Task: estimate the GGA-PBEsol result for Au6CSi2 (space group P-62m, No. 189) (external pressure of 12 GPa).
Answer: volume 14.7 Å^3/atom

Q: What does GGA-PBEsol give for Ba2SrSeO6 (space group R-3, No. 148)?
A: The volume is 14.5 Å^3/atom.

Task: estimate the GGA-PBEsol result for Zr4CAs4 (space group I4/mmm, No. 139) ((001) plane strained biaxially by -3.6%).
Answer: volume 25.1 Å^3/atom

Q: What does GGA-PBEsol give for Sr2ZrGeO6 (space group Fm-3m, No. 225)?
A: The volume is 12.4 Å^3/atom.

As measured, K2TiF6 (P-3m1) has a volume of 14.63 Å³/atom (diffraction).
Q: What does PET-OMat-S (machine-learned potential) give for K2TiF6 (space group P-3m1)?
A: The volume is 15.6 Å^3/atom.

Task: estimate the vdW-DF-C09 result for L21 TaCo2Sn.
Answer: volume 14.2 Å^3/atom

In the lab, MoIr (Pmma) shows a volume of 14.64 Å³/atom (diffraction).
Q: What does LDA give for MoIr (space group P-6m2)?
A: The volume is 14.4 Å^3/atom.

Task: estimate the revPBE result for FeCoPtNi (space group Pmmm, No. 47).
Answer: volume 12.7 Å^3/atom

Task: estimate the PET-OMat-S (machine-learned potential) result for Y2CuO4 (space group I4/mmm).
Answer: volume 12.6 Å^3/atom

Task: estimate the PBE+D3(BJ) result for WMoTe4 (space group P21/m) (+1.2% uniaxial strain along [100]).
Answer: volume 24.4 Å^3/atom

As measured, Ag2O (Pn-3m) has a volume of 17.98 Å³/atom (diffraction).
Task: estimate the GGA-PBE result for cubic Ag2O (space group Pn-3m, No. 224).
Answer: volume 18.6 Å^3/atom

Task: estimate the PET-OMat-S (machine-learned potential) result for HfZrN (space group Pm, No. 6) ((001) plane strained biaxially by -0.75%).
Answer: volume 15.8 Å^3/atom

Task: estimate the GGA-PBEsol result for Mg2Pt (space group P6_222, No. 180) ((10-10) plane strained biaxially by +1%).
Answer: volume 18.9 Å^3/atom

Q: What does GGA-PBE give for PbSnTe2 (space group R-3m, No. 166)?
A: The volume is 34.2 Å^3/atom.

When unstrained SiO2 (P3221) is measured, the volume is 12.58 Å³/atom (298 K, diffraction).
Q: What does SevenNet-0 (machine-learned potential) give for SiO2 (space group I41/amd) (+1.5% biaxial strain in the (100) plane)?
A: The volume is 8.9 Å^3/atom.

Q: What does MACE-MPA-0 (machine-learned potential) give for PbMg4SeTe4 (space group R3m, No. 160)?
A: The volume is 35.3 Å^3/atom.

Q: What does LDA give for TlGaSSe (space group P-6m2)?
A: The volume is 24.7 Å^3/atom.

When unstrained CsAu (Pm-3m) is measured, the volume is 38.60 Å³/atom (293 K, diffraction).
Q: What does GGA-PBE give for CsCl-type CsAu (under uniaxial strain of -2% in the [110] direction)?
A: The volume is 41.4 Å^3/atom.

Q: What does RPBE give for Sb2AlAs3 (space group P3m1, No. 156) (remark: doubtful: it relaxed to a cell whose proportions differ from the given one's by over 8%)?
A: The volume is 38.1 Å^3/atom.

When Al (Fm-3m) at ambient pressure is measured, the volume is 16.41 Å³/atom (diffraction).
Q: What does GGA-PBE give for Al (space group Fm-3m, No. 225) (external pressure of 6 GPa)?
A: The volume is 15.4 Å^3/atom.

Q: What does PET-OMat-S (machine-learned potential) give for B6P (space group R-3m, No. 166) (external pressure of 6 GPa)?
A: The volume is 8.5 Å^3/atom.

Q: What does WC give for Zn2Mn3O8 (space group C2/m)?
A: The volume is 10.1 Å^3/atom.

Task: estimate the PBE+D3(BJ) result for MgSnO2 (space group Imma, No. 74) (under uniaxial strain of -1.2% in the [010] direction).
Answer: volume 16.3 Å^3/atom

Task: estimate the GGA-PBEsol result for GeBiSbSe4 (space group I-4m2).
Answer: volume 26.3 Å^3/atom